How well do first-principles methods describe RbSb3Se5 (P21/c)?

Volume: calculated: r2SCAN+rVV10 30.06 Å³/atom | experiment: 29.61 Å³/atom (diffraction)